DFT results

When Cd2TeSe [Cm] is calculated with PBEsol, the theoretical density is 5.750 g/cm3, the average distance from each atom to its closest neighbor is 2.688 Å, the a is 16.46 Å, the cell parameter along the b axis is 4.456 Å, the c-axis length is 7.684 Å and the lattice angle β of the conventional cell is 117.8 degrees.
When AlGaP2 [P-4m2] is calculated with PBEsol, the theoretical density is 3.251 g/cm3, the average distance from each atom to its closest neighbor is 2.361 Å, the a is 3.857 Å, the c-axis length is 5.447 Å and the mean Al-site bond distance (CN = 4) is 2.361 Å.
When LiBePS₄ [I4̄] is calculated with PBEsol, the theoretical density is 2.225 g/cm3, the average distance from each atom to its closest neighbor is 2.115 Å, the a is 5.574 Å, the c-axis length is 8.414 Å and the mean Be-site bond distance (CN = 4) is 2.097 Å.
We ran PBEsol on calcium beryllium phosphide (CaBe₂P₂) [P3̄m1] and found that its theoretical density is 2.548 g/cm3, its average distance from each atom to its closest neighbor is 2.349 Å, its a is 3.715 Å, its c-axis length is 6.547 Å and its mean P-site bond distance (CN = 4) is 2.230 Å. Experiment gives CaBe2P2 (P-3m1) a = 3.76, c = 6.641 Å (Guinier X-ray powder diffraction).
When yttrium zirconium boride (YZr₃B₈) [P6/mmm] is calculated with PBEsol, the theoretical density is 5.933 g/cm3, the average distance from each atom to its closest neighbor is 2.061 Å, the a is 6.373 Å, the c-axis length is 3.573 Å, the average distance d_avg from Y to the 12 nearest atoms is 2.585 Å and the average distance d_avg from Zr to the 12 nearest atoms is 2.558 Å.
We ran PBEsol on stishovite (silica) and found that its theoretical density is 4.228 g/cm3, its average distance from each atom to its closest neighbor is 1.768 Å, its a is 4.194 Å, its c-axis length is 2.683 Å and its min. NN distance for Si is 1.768 Å. Experimentally, it has a density of 4.28 g/cm³ (stishovite, calculated from X-ray cell) and a = 4.179, c = 2.665 Å (stishovite, 298 K, X-ray diffraction).
We ran PBEsol on ordered Al₀.₅Ga₀.₅N [R3̄m] and found that its theoretical density is 5.849 g/cm3, its average distance from each atom to its closest neighbor is 2.055 Å, its a is 2.925 Å, its c-axis length is 14.33 Å and its mean Al-site bond distance (CN = 6) is 2.040 Å.
When calcium cadmium antimonide (CaCd₂Sb₂) [P3̄m1] is calculated with PBEsol, the theoretical density is 6.035 g/cm3, the average distance from each atom to its closest neighbor is 2.933 Å, the a is 4.641 Å, the c-axis length is 7.499 Å and the mean Ca-site bond distance (CN = 6) is 3.208 Å. As measured, it has a = 4.649, c = 7.597 Å (diffraction).
When Ta₂WCN₂ [P3m1] is calculated with PBEsol, the theoretical density is 15.36 g/cm3, the average distance from each atom to its closest neighbor is 2.190 Å, the a is 2.917 Å, the c-axis length is 8.589 Å and the mean Ta-site bond distance (CN = 6) is 2.229 Å.
We ran PBEsol on Hg2ZnTe3 [I-4m2] and found that its theoretical density is 7.279 g/cm3, its average distance from each atom to its closest neighbor is 2.733 Å, its a is 4.502 Å, its c-axis length is 19.12 Å and its mean Hg-site bond distance (CN = 4) is 2.810 Å.
We ran r2SCAN on vacancy-ordered double perovskite rubidium hexachloroplatinate and found that its theoretical density is 3.885 g/cm3, its average distance from each atom to its closest neighbor is 2.600 Å, its a is 9.965 Å and its mean Rb-site bond distance (CN = 12) is 3.526 Å. As measured, it has a density of 3.86 g/cm³ and a = 9.9 Å (K2PtCl6 type (J1_1)).
We ran PBEsol on strontiofluorite (strontium fluoride) and found that its theoretical density is 4.356 g/cm3, its average distance from each atom to its closest neighbor is 2.496 Å, its a is 5.765 Å and its mean Sr-site bond distance (CN = 8) is 2.496 Å. When it is measured, the density is 4.24 g/cm³ (fluorite) and a = 5.78 Å.